{"compound": "Hf2Ti3C4", "space_group": "C2/m", "method": "r2SCAN", "magnetization M [μB/atom]": 0.00}
{"compound": "LiRuIn2", "space_group": "Fm-3m", "measured": "volume = 16.69 Å³/atom (diffraction)", "method": "r²SCAN+rVV10", "volume [Å3/atom]": 16.7}
{"compound": "CuGaSeS", "space_group": "Pmm2", "system": "(0 0 1) surface", "method": "r2SCAN", "remark": "may be polar", "surface energy [J/m2]": 1.12}
{"compound": "Pt3ZnB", "space_group": "R-3m", "method": "r2SCAN", "room-temperature resistivity [μΩ·cm]": 35.4}
{"compound": "MgTa2N3", "space_group": "P63/mcm", "method": "r2SCAN", "ρ [g/cm3]": 11.60, "ΔE vs. competing phases [meV per atom]": -64, "cohesive energy (E_coh) [eV per atom]": 6.74, "N(EF) [per eV per atom]": 0.00}
{"compound": "Li6Mg3Ga", "space_group": "P21/m", "method": "r2SCAN", "r2SCAN electron-phonon resistivity at room temperature in the lowest-resistivity direction [μΩ·cm]": 16.33}
{"compound": "A15 Mo3Al", "space_group": "Pm-3n", "system": "(1 1 1) surface", "method": "r2SCAN", "surface energy [J/m2]": 3.31}
{"compound": "Ni3Pd4", "space_group": "C2/m", "method": "r2SCAN", "calculated E_gap [eV]": 0.00}
{"compound": "Ag3ZrTe4", "space_group": "P-43m", "method": "r2SCAN", "magnetization M [μB/atom]": 0.00}
{"compound": "HfCuSn", "space_group": "P63mc", "method": "the Boltzmann equation for a metal (on r²SCAN's electron-phonon coupling, with PBEsol's spin-orbit correction)", "conduction-electron mean free path at room temperature calculated with r2SCAN plus any correction for spin-orbit interaction [nm]": 7.6, "phonon-limited electrical resistivity at room temperature (r2SCAN, including any spin-orbit correction) [μΩ·cm]": 34.97, "ρ(300 K) for 8 nm × 8 nm wire (r2SCAN, SOC-corrected where applicable) [μΩ·cm]": 28.5, "Drude relaxation time at room temperature (r2SCAN, with any spin-orbit correction) [fs]": 15.3, "resistivity anisotropy ρ_max/ρ_min": 3.75, "electron-phonon resistivity at room temperature along the direction of highest conductivity [μΩ·cm]": 17.87}
{"compound": "CoCu3Al4", "space_group": "P4/mmm", "method": "r2SCAN", "volume [Å3/atom]": 12.5}
{"compound": "GaAl2N3", "space_group": "Cm", "measured": "GaAl2N3 (alloy, P63mc): refractive index = 2.174 (film, in the basal plane, prism coupling at 632.8 nm)", "method": "r²SCAN with independent particles and G0W0's gap, at long wavelengths", "long-wavelength birefringence in the independent-particle approximation": 0.032, "static refractive index in the independent-particle approximation": 2.02}
{"compound": "strontium yttrium niobate", "space_group": "P21/c", "method": "r2SCAN", "electronic contribution to the dielectric constant": 4.23, "frequency of the lowest-lying optic mode at the zone centre [cm⁻¹]": 92, "highest phonon frequency at Γ with the non-analytical term correction [cm⁻¹]": 780}
{"compound": "Sc4GaS3", "space_group": "R-3m", "system": "(01-15) surface", "method": "r2SCAN", "surface energy [J/m2]": 0.95}
{"compound": "MnFeO3", "space_group": "Ibca", "method": "Boltzmann equation in r²SCAN+U", "remark": "without scattering by spins", "ratio of κph along the most conductive direction to that along the least conductive (300 K, Boltzmann equation, r²SCAN+U)": 1.13, "r2SCAN+U BTE phonon thermal conductivity κph in the direction of poorest heat conduction at room temperature [W/(m K)]": 7.94, "isotropically averaged lattice contribution to the thermal conductivity at room temperature (DFT+U, r2SCAN functional) [W/(m K)]": 8.50}
{"compound": "Rb2KFeF6", "space_group": "Fm-3m", "method": "r²SCAN+U", "formation energy [eV per atom]": -2.95}